r2SCAN meta-GGA predicts that Pt$_4$PrB (P6/mmm, No. 191) has a bulk modulus of 195 GPa.

r2SCAN meta-GGA gives Ti$_4$O$_5$ (Im$\bar{3}$m, No. 229) a calculated band gap of 0.00 eV.

r²SCAN, by a search for non-collinear orders predicts that Mn$_3$B$_4$ (Immm, No. 71) has a net moment with spins free to turn of 7.04 μB per formula unit.

r2SCAN meta-GGA gives calcium tungsten oxide (I4$_1$/a, No. 88) a volume of 13.0 Å³/atom. As measured, it has a volume of 13.04 Å³/atom (298 K, diffraction).

HSE06 hybrid DFT predicts that orthorhombic indium tungstate has a calculated least direct gap of 6.18 eV.

r2SCAN meta-GGA predicts that dipotassium cyanurate (Cmcm, No. 63) has a shear modulus of 15 GPa and a Young's modulus of 39 GPa.

r2SCAN meta-GGA predicts that niobium digermanide (Pnma, No. 62) has a volume of 17.0 Å³/atom.

r²SCAN+rVV10 gives SiAs$_4$Te$_7$ (P$\bar{3}$m1, No. 164) a calculated band gap of 0.17 eV.